Ba<sub>2</sub>CdGeO<sub>5</sub> (Pmm2) by MACE-MPA-0 (machine-learned potential) (remark: without LO-TO splitting) → highest-frequency Γ mode without LO–TO splitting 743 1/cm
ordered GeSe<sub>0.5</sub>Te<sub>0.5</sub> (P4/mmm), at a pressure of 1.5 GPa by GGA-PBEsol → compression modulus 66 GPa [lab value: GeSe0.5Te0.5 (alloy, R3m) at ambient pressure: bulk modulus 43 GPa (synchrotron powder XRD in a diamond anvil cell)]
ordered In<sub>0.5</sub>Ga<sub>0.5</sub>N (Cm), +1.5% uniaxial strain parallel to [100] by GGA-PBE (remark: doubtful: the gap is so narrow that the bands may be inverted) → hole eff. mass (directional harmonic avg.) 0.125 m_e
antifluorite Rh<sub>2</sub>P by r2SCAN meta-GGA (remark: doubtful) → VRH shear modulus G 91.57 GPa, ν<sub>H</sub> 0.334, longitudinal sound speed in the polycrystalline material 6.247 km/s, polycrystalline shear wave velocity 3.120 km/s, θ<sub>D</sub> from elastic constants 433.1 K
FeCoSn2 (P6/mmm) by DFT-LDA → magnetic moment 0.4 μB per atom
InScN2 (P3m1), on the lattice of InAlN2 by GGA-PBEsol → static relative permittivity 11
Ba2TiZrO6 (P4/mmm) by PBEsol+U (remark: doubtful) → hole eff. mass (directional harmonic avg.) 1.277 m_e
Rb2Na2PBr (P4mm) by GGA-PBEsol (remark: doubtful: it includes the strain energy of another functional's geometry) → ΔE<sub>f</sub> -0.8 eV/atom